crystal & space group & case & method & volume [Å³/atom] & measured \\
\hline
β-HgS & - & +1% uniaxial strain parallel to [001] & PET-MAD-S 1.6+D3(BJ) (machine-learned potential) & 25.7 & unstrained HgS (F-43m): volume = 25.05 Å³/atom (diffraction) \\
SnPtSe$_{4}$ & P2/m, #10 & - & LDA & 23.1 & - \\